Calculated properties

Calculations on Ga2SrTe4 [Cccm] with DFT-PBEsol (remark: doubtful: the gap is so narrow that the bands may be inverted) yield a hole eff. mass (directional harmonic avg.) of 0.255 m0.

Calculations on Cd2GeLa2 [Cmcm] (-1.5% axial strain in the [100] direction) with DFT-PBEsol yield a calculated VBM–CBM gap of 0.00 eV.

With DFT-HSE06, we obtain for ordered Cd0.75Hg0.25Se [Amm2] a calculated VBM–CBM gap of 0.99 eV.

With DFT-PBEsol, we obtain for Ag3Au4Pd [I4/mmm] an atomic volume of 16.5 Å³ per atom.

With PET-MAD-S 1.6 (machine-learned potential), we obtain for InP (sheared by +4.5% between the [001] and [110] axes) a total energy per atom referenced to zero strain of 6.320 meV per atom and a tangential stress of 1.829 GPa.

Calculations on AsBa2BiLi2 [Amm2] with DFT-PBEsol yield a calculated VBM–CBM gap of 0.57 eV.

With SevenNet-l3i5 (machine-learned potential), we obtain for ordered Cd0.8Zn0.2Se0.6S0.2Te0.2 [C2] (ordering with C2 symmetry, 40% of pairs unlike) an E − E(Imm2 order, 40% unlike pairs) of 0.132 meV per atom.

With MGGAC, we obtain for Ir7Pd2 [P-62m] a near-Fermi-level density of states (DOS, window half-width ≈ 0.2 eV) of 1.284 states/eV per atom.

With DFT-PBEsol, we obtain for CuGeZn2 [P63/mmc] a formation energy of 0.11 eV/atom.

As measured, unstrained B3ReU (P63/mmc) has a volume of 11.40 Å³/atom (diffraction). Calculations on B3ReU [P63/mmc] (ε_biax = +3.6% in the (0001) plane) with DFT-r2SCAN yield an atomic volume of 12.0 Å³ per atom.

With DFT-r2SCAN, we obtain for CoH6K2Mg [P-3m1] (at 2.5 GPa) an a-axis length of 5.553 angstrom, a lattice constant c of 4.734 angstrom, a mass per unit volume of 2.200 g/cm³, an average nearest-neighbor distance of 1.854 angstrom, a shortest bond length from K to its first coordination sphere of 2.665 angstrom and a longest K–neighbour distance in the first coordination sphere of 2.791 angstrom.

With QSGW, we obtain for F8NbSc [Amm2] a calculated VBM–CBM gap of 9.72 eV.

With rMS-RPBEl, we obtain for CaGaIrO6Sr [Cm] (+2% axial strain in the [001] direction) a magnetization M of 0.20 μB per atom.

With DFT-HSE06, we obtain for ordered BeZnS0.5Te1.5 [Pmm2] (at 2 GPa) a photon energy at which the absorption coefficient reaches 10 μm⁻¹ of 3.866 eV, a reflectance (589 nm) of 20.79 %, a n at 589 nm of 2.676, an imaginary part of the refractive index at 589 nm of 0.000, a n at 193 nm of 2.730 and an imaginary part of the refractive index at 193 nm of 2.788.

With AM05, we obtain for NaGaTe2 [P-4m2] (+1% biaxial strain in the (001) plane) a calculated VBM–CBM gap of 0.32 eV.

Calculations on CaCl6RbSb [P312] with DFT-PBEsol yield a hole eff. mass (directional harmonic avg.) of 3.617 m0.

With MACE-MPA-0 (machine-learned potential), we obtain for Al12CuRu [R-3] a formation energy of -0.12 eV/atom.

Calculations on ordered Ga0.375Al0.625N [Pm] (ordering with Pm symmetry, 58% of pairs unlike) with DFT-r2SCAN yield an atomic volume of 10.8 Å³ per atom.

Calculations on C8H9NS [P-1] with HSE06+D3 yield a mass per unit volume of 1.289 g/cm³, an average nearest-neighbor distance of 1.142 angstrom, an a-axis length of 6.174 angstrom, a unit cell dimension b of 7.621 angstrom, a lattice constant c of 8.534 angstrom and an average distance from the S site to its first coordination shell of 1.650 angstrom.

Calculations on CdPb2SnTe4 [P4/mmm] (ordering with P4mm symmetry, 57% of pairs unlike) with PET-MAD-S 1.6 (machine-learned potential) yield an E − E(P4mm order, 29% unlike pairs) of 5.484 meV per atom.

With r2SCAN+D3(BJ), we obtain for Se6Sn2Ti [R-3] a mass per unit volume of 5.581 g/cm³, an average nearest-neighbor distance of 2.621 angstrom, an a-axis length of 6.534 angstrom, a lattice constant c of 18.32 angstrom and an average distance from the Se site to its 3 nearest neighbors of 2.667 angstrom.

Calculations on PdSn3 [Pmmn] with DFT-PBEsol (remark: doubtful: the k-mesh, or the interpolation on it, may be too coarse) yield a near-Fermi-level density of states (DOS, window half-width ≈ 0.2 eV) of 0.456 states/eV per atom.

Calculations on K2Se2Zn [Ibam] with r2SCAN+rVV10 (remark: doubtful: it includes the strain energy of another functional's geometry) yield a formation energy of -1.22 eV/atom.

Calculations on Nb3MoC2N2 [P3m1] with MS-B86bl (remark: doubtful: it includes the strain energy of another functional's geometry) yield a formation energy of -0.60 eV/atom.

Calculations on Al5MgSc4 [P4/mmm] (+3% (001) biaxial strain, out-of-plane dimension fixed) with optB86b-vdW yield a near-Fermi-level density of states (DOS, window half-width ≈ 0.2 eV) of 0.617 states/eV per atom.

Calculations on CrHf2Mn [Fm-3m] (-1% axial strain in the [111] direction) with DFT-PBEsol yield an atomic volume of 15.8 Å³ per atom.

With AK13, we obtain for InGa2Al3As6 [P3m1] (+0.8% uniaxial strain along [11-20]) an effective mass of electrons of 0.21 m0.

Calculations on ordered In0.75Ga0.25P0.75Sb0.25 [Amm2] with SOGGA11 yield a lowest zone-centre optic mode frequency (negative when imaginary) of 26.10 1/cm.

Calculations on a sheet of Sb2Te3 with HSE06@PBE yield an electron affinity χ of 3.97 eV.

Calculations on ordered YInSe0.5S2.5 [Cm] with r2SCAN+D3(BJ) yield an atomic volume of 25.8 Å³ per atom.

Calculations on Se5Ti [Cmcm] with r2SCAN+rVV10 yield a formation energy of -0.65 eV/atom.

Calculations on ordered Cd0.5Hg0.25Zn0.25Se [Imm2] with OFR2 (remark: doubtful: it includes the strain energy of another functional's geometry) yield a relative energy vs. Amm2 ordering of -1.917 meV per atom.